{"formula": "Ti8CN7", "sg": "Cmmm, orthorhombic", "xc": "GGA-PBE", "cell volume per atom [Å³ per atom]": 10}
{"formula": "Sc2GeSiO7", "sg": "Cm, monoclinic", "xc": "r²SCAN+rVV10", "remark": "doubtful", "harmonic mean of the directional hole effective masses [mₑ]": 2.974}
{"formula": "MnP-type NiSi", "sg": "Pnma", "case": "+1% uniaxial strain along [010]", "expt.": "unstrained NiSi (Pnma): volume = 12.15 Å³/atom (diffraction)", "xc": "SevenNet-0 (machine-learned potential)", "cell volume per atom [Å³ per atom]": 12}
{"formula": "YAlO3", "sg": "R-3c", "expt.": "YAlO3 (perovskite, Pnma): density = 5.35 g/cm³ (from unit-cell volume)", "xc": "GGA-PBE", "theoretical density [g/cc]": 5.254, "⟨dNN⟩ [Å]": 1.975, "cell parameter a [Å]": 5.305, "unit cell dimension c [Å]": 12.75, "Y-site bond length averaged over the 6 nearest neighbours [Å]": 2.448}